DFT-r2SCAN run on orthorhombic Hf₆In₅Sb (Cmmm) finished: volume = 21.4 Å³/atom
DFT-r2SCAN run on rhombohedral Rb₆AmO₆ (R3̄) finished: volume = 21.5 Å³/atom
DFT-r2SCAN run on tetragonal Eu₂ZnO₂BrCl (I4mm) finished: volume = 18.7 Å³/atom
DFT-r2SCAN run on tetragonal TiCuSn₄ (P4/mcc) finished: volume = 21.2 Å³/atom
DFT-r2SCAN run on tetragonal BaZnAlSi₂ (I4̄m2) finished: volume = 20.9 Å³/atom
r2SCAN+U run on triclinic Mn₂FeSnO₆ (P1) finished: volume = 11.1 Å³/atom
DFT-r2SCAN run on orthorhombic Ta₂FeCo (Amm2) finished: volume = 14.1 Å³/atom
r2SCAN+U run on orthorhombic LiMn₄O₈ (P2₁2₁2₁) finished: volume = 10.5 Å³/atom [lab value: LiMn4O8 (P213): volume 10.42 Å³/atom (293 K, diffraction)]
DFT-r2SCAN run on orthorhombic CaAu₂F₈ (Pnnm) finished: volume = 15.6 Å³/atom
r2SCAN+rVV10 run on orthorhombic Rb₃VO₂S₂ (Fmm2) finished: volume = 26.1 Å³/atom
r2SCAN+U run on orthorhombic MnGa₂WO₈ (Cmmm) finished: volume = 10.2 Å³/atom
r2SCAN+U run on Li6Cr2O7 (P-1) finished: volume = 8.7 Å³/atom